First-principles data

## AuCl3 [P21/c, no. 14], (001) plane strained biaxially by +1%
r2SCAN+D3(BJ) results
atomic volume: 26.1 Å3/atom
experiment: unstrained AuCl3 (P21/c): volume = 26.81 Å³/atom (diffraction)

## BeO [P42/mnm, no. 136], under uniaxial strain of -3% in the [100] direction
r²SCAN results
atomic volume: 7.0 Å3/atom
experiment: unstrained BeO (P42/mnm): volume = 6.97 Å³/atom (diffraction)

## Co7Ir2Ru3 [P3m1, no. 156]
PBEsol results
atomic volume: 11.9 Å3/atom

## Cu2S2SeSn [C2/m, no. 12]
r²SCAN results
remark: doubtful: it relaxed to a cell whose proportions differ from the given one's by over 8%
atomic volume: 21.7 Å3/atom